DFT (LDA) gives Ga4AlIn3Sb8 [R3m] (remark: doubtful) an elastic constant C44 of 21.42 GPa, a Poisson's ratio (Hill average) of 0.333, a Vickers hardness (empirical estimate) of 2.920 GPa, a longitudinal speed of sound in a polycrystal of 3.702 km/s, a transverse speed of sound in a polycrystal of 1.854 km/s and an elastic Debye temperature of 199.3 K.

PBE+D3 predicts that GeSSe [P3m1] has an elastic constant C44 of 9.08 GPa.

DFT (LDA) predicts that sulphur (S) [P3$_{1}$21] has an elastic constant C44 of 24.71 GPa, a Poisson's ratio (Hill average) of 0.287, a longitudinal speed of sound in a polycrystal of 3.972 km/s, a transverse speed of sound in a polycrystal of 2.171 km/s and an elastic Debye temperature of 261.9 K. Measurements on S (amorphous, glassy) find a Poisson's ratio of 0.379 (273 K). Measurements on S (α, orthorhombic, Fddd) find a Debye temperature of 527 K (298 K).

SevenNet-0 (machine-learned potential) gives Al4PN2Sb [P3m1] an elastic constant C44 of 15.92 GPa, a Poisson's ratio (Hill average) of 0.367, a longitudinal speed of sound in a polycrystal of 5.274 km/s, a transverse speed of sound in a polycrystal of 2.416 km/s and an elastic Debye temperature of 322.5 K.

DFT-PBEsol gives HfPtSi (hafnium platinum silicide) [F$\bar{4}$3m] an elastic constant C44 of 86.68 GPa, a Poisson's ratio (Hill average) of 0.322, a longitudinal speed of sound in a polycrystal of 4.738 km/s, a transverse speed of sound in a polycrystal of 2.426 km/s and an elastic Debye temperature of 306.9 K.

MACE-MPA-0 (machine-learned potential) predicts that Ga$_{5}$AlAs$_{5}$Sb [P3m1] has an elastic constant C44 of 24.78 GPa, a Poisson's ratio (Hill average) of 0.293, a Vickers hardness (empirical estimate) of 4.494 GPa, a longitudinal speed of sound in a polycrystal of 4.558 km/s, a transverse speed of sound in a polycrystal of 2.465 km/s and an elastic Debye temperature of 281.5 K.

PET-OMat-S (machine-learned potential) gives CoNiSi$_{2}$As$_{2}$ [R3m] (remark: doubtful: it relaxed to a cell whose proportions differ from the given one's by over 8%) an elastic constant C44 of 19.25 GPa.

PET-OMat-S (machine-learned potential) predicts that Ti$_{2}$PSn [P6$_{3}$/mmc] has an elastic constant C44 of 87.07 GPa, a Poisson's ratio (Hill average) of 0.294, a longitudinal speed of sound in a polycrystal of 5.519 km/s, a transverse speed of sound in a polycrystal of 2.983 km/s and an elastic Debye temperature of 377.3 K.

MACE-MPA-0 (machine-learned potential) gives the Mn-Co-Ni compound MnCoNi$_{6}$ [P4/mmm] an elastic constant C44 of 127.9 GPa, a Poisson's ratio (Hill average) of 0.280, a longitudinal speed of sound in a polycrystal of 6.171 km/s, a transverse speed of sound in a polycrystal of 3.411 km/s and an elastic Debye temperature of 505.4 K.

PET-MAD-S 1.6 (machine-learned potential) predicts that InGa$_{2}$AlSb$_{4}$ (indium gallium aluminum antimonide) [R3m] has an elastic constant C44 of 21.99 GPa, a Poisson's ratio (Hill average) of 0.271, a Vickers hardness (empirical estimate) of 3.807 GPa, a longitudinal speed of sound in a polycrystal of 3.920 km/s, a transverse speed of sound in a polycrystal of 2.198 km/s and an elastic Debye temperature of 232.9 K.

MACE-MPA-0 (machine-learned potential) predicts that Hg6S5Te [P3m1] has an elastic constant C44 of 11.65 GPa, a Poisson's ratio (Hill average) of 0.360, a longitudinal speed of sound in a polycrystal of 2.918 km/s, a transverse speed of sound in a polycrystal of 1.365 km/s and an elastic Debye temperature of 149.4 K.

PET-OMat-S (machine-learned potential) gives In$_{2}$AlAs$_{3}$ (indium aluminum arsenide) [P$\bar{3}$m1] an elastic constant C44 of 25.64 GPa, a Poisson's ratio (Hill average) of 0.348, a longitudinal speed of sound in a polycrystal of 3.869 km/s, a transverse speed of sound in a polycrystal of 1.870 km/s and an elastic Debye temperature of 223.2 K.

PET-MAD-S 1.6 (machine-learned potential) predicts that YScGaN3 [P3m1] has an elastic constant C44 of 85.50 GPa.

DFT-PBE predicts that the Li-Mg-Pt compound LiMg$_{2}$Pt [Fm$\bar{3}$m] has an elastic constant C44 of 55.44 GPa, a Poisson's ratio (Hill average) of 0.283, a longitudinal speed of sound in a polycrystal of 4.411 km/s, a transverse speed of sound in a polycrystal of 2.428 km/s and an elastic Debye temperature of 315.0 K.

PET-OMat-S+D3(BJ) (machine-learned potential) gives bismuth trisulfide (Bi$_{2}$S$_{3}$) [R$\bar{3}$m] an elastic constant C44 of 17.04 GPa and a Poisson's ratio (Hill average) of 0.276.

MACE-MPA-0+D3(BJ) (machine-learned potential) predicts that ordered GaTe$_{0.5}$Se$_{0.5}$ [P3m1] has an elastic constant C44 of 13.27 GPa and a Poisson's ratio (Hill average) of 0.250.

SevenNet-0 (machine-learned potential) predicts that FeZrO$_{3}$ (iron zirconium oxide) [R3c] has an elastic constant C44 of 45.60 GPa, a Poisson's ratio (Hill average) of 0.352, a longitudinal speed of sound in a polycrystal of 6.098 km/s, a transverse speed of sound in a polycrystal of 2.913 km/s and an elastic Debye temperature of 422.2 K.

SevenNet-0 (machine-learned potential) gives Na2Li2SSe [R3m] an elastic constant C44 of 14.62 GPa.

PET-OMAD-S (machine-learned potential) gives WAlN2 [P3m1] an elastic constant C44 of 73.92 GPa, a Poisson's ratio (Hill average) of 0.335, a longitudinal speed of sound in a polycrystal of 6.470 km/s, a transverse speed of sound in a polycrystal of 3.223 km/s and an elastic Debye temperature of 483.8 K.

MACE-MPA-0 (machine-learned potential) predicts that Zr$_{4}$Nb$_{2}$CN$_{5}$ [P$\bar{3}$m1] has an elastic constant C44 of 133.5 GPa, a Poisson's ratio (Hill average) of 0.272, a longitudinal speed of sound in a polycrystal of 8.168 km/s, a transverse speed of sound in a polycrystal of 4.575 km/s and an elastic Debye temperature of 665.9 K.

MACE-MPA-0 (machine-learned potential) predicts that RbCuTaN$_{2}$ (rubidium copper tantalum nitride) [P$\bar{4}$m2] has an elastic constant C44 of 6.33 GPa.

BLYP predicts that platinum (Pt) has an elastic constant C44 of 41.61 GPa, a Poisson's ratio (Hill average) of 0.422, a longitudinal speed of sound in a polycrystal of 3.488 km/s, a transverse speed of sound in a polycrystal of 1.280 km/s and an elastic Debye temperature of 169.4 K. As measured, it has a C44 of 76.5 GPa (fcc), a Poisson's ratio of 0.39 (298 K, annealed), a longitudinal speed of sound of 4.15 km/s, a transverse speed of sound of 1730 m/s (293 K) and a Debye temperature of 233 K (calorimetric, low temperature).

SevenNet-0 (machine-learned potential) gives stishovite (SiO2) [P42/mnm] an elastic constant C44 of 214.9 GPa, a Poisson's ratio (Hill average) of 0.226, a longitudinal speed of sound in a polycrystal of 11.91 km/s, a transverse speed of sound in a polycrystal of 7.082 km/s and an elastic Debye temperature of 1166 K. As measured, it has a C44 of 258 GPa (single crystal, Brillouin scattering), a Poisson's ratio of 0.204 (ultrasonic sound velocities), a longitudinal speed of sound of 11.92 km/s (stishovite, 300 K), a transverse speed of sound of 7.16 km/s (stishovite, 300 K) and a Debye temperature of 1217 K (stishovite, from elastic constants, from room-temperature mean sound velocity).

GFN1-xTB (tight binding) gives ordered In$_{0.4}$Ga$_{0.6}$N [R3m] an elastic constant C44 of 36.79 GPa.

revPBE gives aluminum (Al) an elastic constant C44 of 35.06 GPa. Measurements on it find a C44 of 28 GPa (fcc, single crystal, 300 K, literature measurements).

PET-OMat-S (machine-learned potential) predicts that RhCo2 [P-3m1] has an elastic constant C44 of 87.89 GPa, a Poisson's ratio (Hill average) of 0.266, a longitudinal speed of sound in a polycrystal of 5.719 km/s, a transverse speed of sound in a polycrystal of 3.231 km/s and an elastic Debye temperature of 464.8 K.

PET-OMAD-S (machine-learned potential) predicts that PbSnSSe [R3m] has an elastic constant C44 of 44.68 GPa, a Poisson's ratio (Hill average) of 0.297, a longitudinal speed of sound in a polycrystal of 3.499 km/s, a transverse speed of sound in a polycrystal of 1.880 km/s and an elastic Debye temperature of 211.0 K.

SevenNet-0 (machine-learned potential) gives MgGaAlSe$_{4}$ (magnesium gallium aluminum selenide) [I$\bar{4}$] an elastic constant C44 of 25.13 GPa, a Poisson's ratio (Hill average) of 0.276, a longitudinal speed of sound in a polycrystal of 3.826 km/s, a transverse speed of sound in a polycrystal of 2.127 km/s and an elastic Debye temperature of 237.7 K.

MACE-MPA-0 (machine-learned potential) predicts that SrPbO2 [P4/mmm] has an elastic constant C44 of 36.61 GPa, a Poisson's ratio (Hill average) of 0.295, a longitudinal speed of sound in a polycrystal of 4.285 km/s, a transverse speed of sound in a polycrystal of 2.310 km/s and an elastic Debye temperature of 292.7 K.

PET-OMat-S (machine-learned potential) predicts that HfMoN2 [P-3m1] has an elastic constant C44 of 191.2 GPa, a Poisson's ratio (Hill average) of 0.262, a longitudinal speed of sound in a polycrystal of 6.496 km/s, a transverse speed of sound in a polycrystal of 3.690 km/s and an elastic Debye temperature of 548.5 K.

PET-OMat-S (machine-learned potential) gives Cd2SeTe [R3m] an elastic constant C44 of 11.85 GPa.

MACE-MPA-0 (machine-learned potential) gives ordered Sn$_{0.3}$Ge$_{0.6}$Si$_{0.1}$ [R3m] an elastic constant C44 of 22.44 GPa.